Simulation summary

CrTiSi (P-62m) by DFT-r2SCAN -> cell volume per atom 13.8 Å3/atom
OsTa2 (C2/m) by DFT-PBE -> cell volume per atom 16.8 Å3/atom
NH4VHCl2 (P2_1/m) by r2SCAN+rVV10 -> cell volume per atom 11.8 Å3/atom
WNaF7 (R3m) by DFT-PBE -> cell volume per atom 16.3 Å3/atom
fluorite-type MnF2 by r2SCAN+U -> cell volume per atom 11.6 Å3/atom [expt.: MnF2 (P42/mnm): volume 13.10 Å³/atom (diffraction)]
K2PdBr5 (P4/mmm) by r2SCAN+rVV10 -> cell volume per atom 31.6 Å3/atom
scheelite-type TcAgO4 by DFT-r2SCAN -> cell volume per atom 13.5 Å3/atom [expt.: volume 13.84 Å³/atom (100 K, diffraction)]
SnAu2La (Fm-3m) by DFT-r2SCAN -> cell volume per atom 23.6 Å3/atom
MnNi4O5 (I4/mmm) by r2SCAN+U -> cell volume per atom 9.5 Å3/atom
MgAgSn (R-3m) by DFT-r2SCAN -> cell volume per atom 23.3 Å3/atom
Pt2MgU (Fm-3m), no spin by DFT-r2SCAN -> cell volume per atom 18.8 Å3/atom
ReCrFeO6 (P-42_1m) by r2SCAN+rVV10 -> cell volume per atom 10.2 Å3/atom
PrBO3 (Pna2_1) by DFT-PBE -> cell volume per atom 12.5 Å3/atom
Ta2CS2 (P3m1) by r2SCAN+rVV10 -> cell volume per atom 15.8 Å3/atom
Mg4KGe2Sb (P4/mmm) by DFT-r2SCAN -> cell volume per atom 24.9 Å3/atom
smithsonite (ZnCO3) (R-3c) by r2SCAN+U -> cell volume per atom 9.3 Å3/atom [expt.: volume 9.39 Å³/atom (diffraction)]